When Cd4Cr6O13 in I-43m is calculated with PBE+U, the largest spin moment on one atom is 2.930 μB. We ran r2SCAN meta-GGA on MnZrO3 in R-3 and found that its largest spin moment on one atom is 4.513 μB. When NiAs-type MnSe (+1% [1-100] uniaxial strain, lateral dimensions fixed) is calculated with DFT (PBE), the largest spin moment on one atom is 4.068 μB, the energy relative to the unstrained cell is 0.488 meV/atom and the uniaxial stress, positive in tension is 0.947 GPa. When Ca3ZnMnO6 in R-3c is calculated with PBE+U, the largest spin moment on one atom is 3.030 μB. In experiments on Ca3ZnMnO6 (R-3c), the ordered moment is 2.36 μB (for Mn, at 5 K, by neutron diffraction, on a powder). When orthorhombic Na2LiCr4O8 in Pmmn, #59 is calculated with PBE+U, the largest spin moment on one atom is 2.850 μB. We ran PBE+U on monoclinic RuFeO2F2 in C2/c, #15 and found that its largest spin moment on one atom is 4.340 μB. When monoclinic MnHg2Te3 in Cm, #8 (sheared by +4.5% between the [010] and [001] axes) is calculated with HSEsol, the largest spin moment on one atom is 4.384 μB. When Mn2HgS3 in Imm2 (spins alternating (001) planes) is calculated with DFT-LDA, the largest spin moment on one atom is 3.921 μB. When orthorhombic Cr2Ni3O8 in Cmce, #64 is calculated with PBE+U, the largest spin moment on one atom is 1.750 μB. We ran PBE+U on orthorhombic SrCrGe2O7 in Cmcm, #63 and found that its largest spin moment on one atom is 2.120 μB. When orthorhombic NiVBi2O8 in Imm2, #44 is calculated with r2SCAN meta-GGA, the largest spin moment on one atom is 1.650 μB. When monoclinic Li4RuIrO6 in C2, #5 (+0.8% equibiaxial strain in (010)) is calculated with DFT (PBE), the largest spin moment on one atom is 1.666 μB, the energy relative to the unstrained cell is 0.482 meV/atom and the mean in-plane stress, positive in tension is 1.419 GPa. We ran vdW-DF-cx on Ba4AlFeNb2O12 in Amm2 (+3% uniaxial strain along [010]) and found that its largest spin moment on one atom is 3.898 μB. We ran vdW-DF on rhombohedral ZnNi3O4 in R-3m, #166 (-2% equibiaxial strain in (0001)) and found that its largest spin moment on one atom is 1.320 μB. We ran PBE+U on monoclinic V3CuP4O16 in Pm, #6 and found that its largest spin moment on one atom is 1.910 μB. When monoclinic HgMnS2 in Cm, #8 is calculated with DFT (PBE), the largest spin moment on one atom is 4.163 μB. When CsLaMnO4 in P4/nmm is calculated with r2SCAN meta-GGA, the largest spin moment on one atom is 2.820 μB. When rhombohedral BiFeO3 in R3c, #161 (+0.5% equibiaxial strain in (0001)) is calculated with LDA+U (remark: not the ground state), the largest spin moment on one atom is 4.146 μB. Experiment gives unstrained BiFeO3 (perovskite, R3c) an ordered moment of 3.7 μB (for Fe, neutron diffraction). When tetragonal K2NiO2 in I4/mmm, #139 (-1.2% equibiaxial strain in (001)) is calculated with PW91, the largest spin moment on one atom is 1.264 μB, the energy relative to the unstrained cell is 1.047 meV/atom and the mean in-plane stress, positive in tension is -0.719 GPa. When cubic TmAu in Pm-3m, #221 (in the unit cell of TmHg) is calculated with r2SCAN meta-GGA, the largest spin moment on one atom is 1.457 μB. When monoclinic LiNiAs2O7 in P21, #4 is calculated with PBE+U, the largest spin moment on one atom is 1.430 μB. We ran TASK on O3-KCrS2 (-3.6% equibiaxial strain in (0001)) and found that its largest spin moment on one atom is 3.046 μB. As measured, unstrained KCrS2 (R-3m) has an ordered moment of 3.04 μB (powder, for Cr, neutron diffraction). We ran DFT (PBE) on monoclinic Na2InCrO4 in C2/m, #12 (+0.75% equibiaxial strain in (001)) and found that its largest spin moment on one atom is 2.849 μB, its energy relative to the unstrained cell is 0.729 meV/atom and its mean in-plane stress, positive in tension is 1.571 GPa. When rhombohedral Cr7Ag6O14 in R-3, #148 is calculated with r2SCAN meta-GGA, the largest spin moment on one atom is 2.870 μB. When rhombohedral Bi2FeAlO6 in R-3, #148 (-2% equibiaxial strain in (0001)) is calculated with r2SCAN meta-GGA, the largest spin moment on one atom is 4.112 μB. We ran DFT (PBEsol) on rhombohedral SrTi2B2O7 in R32, #155 (+3% uniaxial deformation along [11-20]) and found that its largest spin moment on one atom is 0.868 μB, its energy relative to the unstrained cell is 2.965 meV/atom and its uniaxial stress, positive in tension is 2.118 GPa. When monoclinic VSbO3 in Cc, #9 is calculated with PBE+U, the largest spin moment on one atom is 1.900 μB. We ran PBE+U on CaLaCr3O7 in P21 and found that its largest spin moment on one atom is 2.910 μB. We ran DFT (PBEsol) on tetragonal V2O2Se in I41md, #109 (at a pressure of 4.5 GPa) (remark: doubtful) and found that its largest spin moment on one atom is 0.000 μB. When monoclinic Na3V2FeO6 in C2/m, #12 is calculated with PBE+U, the largest spin moment on one atom is 4.260 μB. When Sr2HfMnO6 in P4/mmm is calculated with PW91 (remark: not the ground state), the largest spin moment on one atom is 2.647 μB. We ran DFT (PBE) on orthorhombic K6NiBi5 in Pmmn, #59 and found that its largest spin moment on one atom is 0.000 μB.